| Crystal | Symmetry | Case | Theory | Remark | Result | measured |
|---|---|---|---|---|---|---|
| intermetallic CuCd | #221 | - | PBEsol | - | density 9.569 g/cm³; mean distance to the nearest neighbour 2.707 Å; lattice constant a 3.126 Å; mean distance from the Cd site to its 8 nearest neighbours 2.707 Å | - |
| Al2AsSb | #156 | - | PBEsol | - | density 3.997 g/cm³; mean distance to the nearest neighbour 2.529 Å; lattice constant a 4.177 Å; mean distance from the Al site to its 4 nearest neighbours 2.569 Å | - |
| hafnium cadmium tin carbide (Hf4CdSnC2) | #187 | - | LDA | - | density 12.08 g/cm³; mean distance to the nearest neighbour 2.443 Å; lattice constant a 3.261 Å; lattice constant c 14.47 Å; mean distance from the Hf site to its 3 nearest neighbours 2.239 Å | - |
| L12 FePt3 | #221 | - | PBE | not the ground state | density 17.83 g/cm³; mean distance to the nearest neighbour 2.764 Å; lattice constant a 3.909 Å; mean distance from the Pt site to its 12 nearest neighbours 2.764 Å | density = 18.42 g/cm³ (isoferroplatinum, calculated from X-ray cell), a = 3.88 Å (L1_2) |
| Al2Au2Se3Te | #5 | - | PBE | - | density 6.353 g/cm³; mean distance to the nearest neighbour 2.493 Å; lattice constant a 12.79 Å; lattice constant b 6.067 Å; lattice constant c 6.168 Å; β of the conventional cell 117.4 ° | - |
| fcc silver | - | - | r2SCAN | - | density 10.34 g/cm³; mean distance to the nearest neighbour 2.904 Å; lattice constant a 4.107 Å; mean distance from the Ag site to its 12 nearest neighbours 2.904 Å | density = 10.5 g/cm³ (bulk), a = 4.08 Å |
| intermetallic ZrTaAl2 | #156 | - | PBE | - | density 7.288 g/cm³; mean distance to the nearest neighbour 2.871 Å; lattice constant a 2.982 Å; lattice constant c 28.94 Å; mean distance from the Zr site to its 12 nearest neighbours 3.087 Å | - |
| intermetallic NbMnFe4 | #186 | - | PBEsol | - | density 8.652 g/cm³; mean distance to the nearest neighbour 2.425 Å; lattice constant a 4.661 Å; lattice constant c 7.572 Å; mean distance from the Nb site to its 16 nearest neighbours 2.758 Å | - |
| copper tin zinc oxide (CuSn2ZnO4) | #99 | - | PBE+D3(BJ) | - | density 6.174 g/cm³; mean distance to the nearest neighbour 2.054 Å; lattice constant a 3.846 Å; lattice constant c 7.825 Å; mean distance from the Cu site to its 4 nearest neighbours 1.954 Å | - |
| NbCu2LaBa2O8 | #123 | - | r2SCAN | - | density 6.657 g/cm³; mean distance to the nearest neighbour 2.145 Å; lattice constant a 3.976 Å; lattice constant c 12.01 Å; mean distance from the Nb site to its 6 nearest neighbours 1.979 Å | - |
| PdPt3Ge2Si2 | Pm | - | PBEsol | - | density 12.00 g/cm³; mean distance to the nearest neighbour 2.448 Å; lattice constant a 5.637 Å; lattice constant b 3.638 Å; lattice constant c 6.028 Å; β of the conventional cell 90.18 ° | - |
| lanthanum yttrium scandium oxide (La3YSc4O12) | #229 | - | PBEsol | - | density 5.648 g/cm³; mean distance to the nearest neighbour 2.170 Å; lattice constant a 8.020 Å; mean distance from the Sc site to its 6 nearest neighbours 2.005 Å | - |
| intermetallic LiMg2Tl | #225 | - | PBE | - | density 5.034 g/cm³; mean distance to the nearest neighbour 3.031 Å; lattice constant a 7.000 Å; mean distance from the Tl site to its 8 nearest neighbours 3.031 Å | a = 6.837 Å (diffraction) |
| intermetallic Co6Mn | #164 | - | PBEsol | - | density 9.498 g/cm³; mean distance to the nearest neighbour 2.409 Å; lattice constant a 2.449 Å; lattice constant c 27.51 Å; mean distance from the Mn site to its 12 nearest neighbours 2.416 Å | - |
| Cd7Pb | P4/mmm | - | r2SCAN | - | density 8.900 g/cm³; mean distance to the nearest neighbour 3.128 Å; lattice constant a 4.524 Å; lattice constant c 9.062 Å; mean distance from the Pb site to its 12 nearest neighbours 3.267 Å | - |
| Al3Te4 | Fd-3m | - | PBEsol | - | density 5.094 g/cm³; mean distance to the nearest neighbour 2.693 Å; lattice constant a 11.55 Å; mean distance from the Al site to its first shell of neighbours 2.767 Å | - |
| intermetallic GaHg | #198 | -1% uniaxial strain along [001] | PBE | - | density 9.643 g/cm³; mean distance to the nearest neighbour 2.962 Å; shortest distance from Ga to its first shell of neighbours 2.962 Å; longest distance from Ga to its first shell of neighbours 3.559 Å; mean transverse strain 0.545 % | - |
| lead zinc selenide (PbZn4Se5) | #139 | - | PBEsol | - | density 6.950 g/cm³; mean distance to the nearest neighbour 2.593 Å; lattice constant a 3.915 Å; lattice constant c 26.92 Å; mean distance from the Zn site to its 6 nearest neighbours 2.725 Å | - |
| Fe4ZnB4Si | Cmmm | spins alternating (001) planes | PBEsol | - | density 6.979 g/cm³; mean distance to the nearest neighbour 1.979 Å | - |
| silver gold iodide (AgAuI2) | #156 | - | PBEsol | - | density 7.052 g/cm³; mean distance to the nearest neighbour 2.767 Å; lattice constant a 4.542 Å; lattice constant c 7.362 Å; mean distance from the Au site to its 4 nearest neighbours 2.762 Å | - |
| intermetallic AgCu2Ga | #216 | - | PBEsol | - | density 9.322 g/cm³; mean distance to the nearest neighbour 2.602 Å; lattice constant a 6.010 Å; mean distance from the Ga site to its 8 nearest neighbours 2.602 Å | - |
| intermetallic TaRu3 | #221 | +1% uniaxial strain along [110] | r2SCAN | - | density 13.74 g/cm³; longest distance from Ru to its first shell of neighbours 2.769 Å | - |
| NaCl-type strontium oxide | - | - | PBEsol | - | density 5.085 g/cm³; mean distance to the nearest neighbour 2.567 Å; lattice constant a 5.134 Å; mean distance from the O site to its 6 nearest neighbours 2.567 Å | density = 5.1 g/cm³ (rock-salt), a = 5.16 Å (rocksalt, 298 K) |
| indium gallium telluride (InGaTe2) | #186 | - | PBE+D3(BJ) | - | density 5.569 g/cm³; mean distance to the nearest neighbour 2.694 Å; lattice constant a 4.182 Å; lattice constant c 17.31 Å; mean distance from the Te site to its 3 nearest neighbours 2.772 Å | - |
| tin zinc fluoride (Sn2ZnF6) | #71 | - | PBEsol | - | density 5.183 g/cm³; mean distance to the nearest neighbour 2.128 Å; lattice constant a 4.063 Å; lattice constant b 5.274 Å; lattice constant c 12.46 Å; mean distance from the Sn site to its 8 nearest neighbours 2.566 Å | - |
| NaCl-type indium phosphide | - | - | PBEsol | - | density 5.959 g/cm³; mean distance to the nearest neighbour 2.728 Å; lattice constant a 5.457 Å; mean distance from the P site to its 6 nearest neighbours 2.728 Å | InP (zincblende, F-43m): density = 4.78 g/cm³ |
| rubidium tantalum oxide (Rb3TaO8) | #121 | - | PBEsol | - | density 4.727 g/cm³; mean distance to the nearest neighbour 1.868 Å; lattice constant a 7.063 Å; lattice constant c 7.962 Å; mean distance from the Rb site to its first shell of neighbours 3.035 Å | a = 7.05, c = 8.05 Å (powder, X-ray diffraction) |
| face-centered cubic lithium | - | - | PBE | - | density 0.569 g/cm³; mean distance to the nearest neighbour 3.060 Å; lattice constant a 4.327 Å; mean distance from the Li site to its 12 nearest neighbours 3.060 Å | density = 0.5445 g/cm³ (ccp, 78 K), a = 4.4 Å (fcc, 78 K, cold worked) |
| orthorhombic potassium niobate | - | started as Amm2 | PBEsol | - | density 4.665 g/cm³; lattice constant a 3.949 Å; lattice constant b 5.684 Å; lattice constant c 5.709 Å | density = 4.62 g/cm³ (distorted perovskite), a = 3.973 Å (orthorhombic perovskite, ceramic, 300 K, powder XRD, on the paper's own axes) |
| intermetallic NiAu | #187 | - | PBE | - | density 14.26 g/cm³; mean distance to the nearest neighbour 2.721 Å; lattice constant a 2.804 Å; lattice constant c 4.373 Å; mean distance from the Au site to its 12 nearest neighbours 2.762 Å | - |
| NiCu2Al3 | Fmm2 | - | PBEsol | - | density 5.256 g/cm³; mean distance to the nearest neighbour 2.422 Å; lattice constant a 4.798 Å; lattice constant b 8.743 Å; lattice constant c 8.036 Å; mean distance from the Ni site to its 13 nearest neighbours 2.836 Å | - |
| ZnGeO2 | #99 | - | rev-vdW-DF2 | - | density 4.690 g/cm³; mean distance to the nearest neighbour 2.022 Å; lattice constant a 3.788 Å; lattice constant c 4.195 Å; mean distance from the Zn site to its 4 nearest neighbours 1.991 Å | - |